Calculations on a sheet of GeSb2Se4 (two layers, turned 180°, Se over Sb) with DFT-LDA yield an interlayer binding energy Eb of the two sheets of 0.272 J/m2.
Calculations on Mg2Zn2S3Se in Cm (4 + 4 superlattice) with GGA-PBE yield a CBM effective mass of 0.20 mₑ.
With GGA-PBEsol, we obtain for orthorhombic Sr-Pd-Pt compound SrPdPt in Imma (superlattice period 1 + 1) an electronic DOS in a window of about ±0.4 eV centered on the Fermi energy of 0.517 states/eV per atom.
Calculations on monoclinic Al3 As4 Ga3 Sb2 in Pm (superlattice period 1 + 1) with r2SCAN meta-GGA (remark: doubtful: the gap is so narrow that the bands may be inverted) yield a direction-averaged hole mass mh (harmonic mean) of 0.142 mₑ.
Calculations on cubic Zr-Al-Sn compound Zr6AlSn in Pm-3 with PET-OMat-S (machine-learned potential) yield an average volume per atom of 21.8 Å^3/atom.
With revTPSS, we obtain for Ta2WCo in Fm-3m an electronic DOS in a window of about ±0.4 eV centered on the Fermi energy of 0.602 states/eV per atom, a spin polarisation in the vicinity of the Fermi level of 36.26 % and a largest atomic spin magnetic moment of 1.167 μ_B.
With PET-OMat-S (machine-learned potential), we obtain for hexagonal Pd-Pt-Au compound PdPtAu2 in P-6m2 (superlattice period 3 + 3) an E_form of -0.01 eV/atom.
Calculations on a freestanding sheet of S1 Se1 Ta1 (two monolayers in the same orientation, selenium above tantalum) with rev-vdW-DF2 (remark: doubtful) yield a WF of 5.85 eV.
With B3PW91, we obtain for trigonal ordered Zn0.5Hg0.5S0.5Te0.5 in P3m1 a theoretical VBM–CBM gap of 0.80 eV.
Calculations on hexagonal titanium vanadium molybdenum nitride TiVMo2N4 in P-6m2 (superlattice period 1 + 1) with GGA-PBEsol yield an E_form of -1.13 eV/atom.
Calculations on trigonal scandium(III) oxide in P-3m1 with GGA-PBE yield a CBM effective mass of 0.95 mₑ.
Calculations on CdSO4 in Cmcm with MACE-MPA-0 (machine-learned potential) yield an average volume per atom of 13.9 Å^3/atom. In the lab, CdSO4 (Pmn21) shows a volume of 12.12 Å³/atom (diffraction).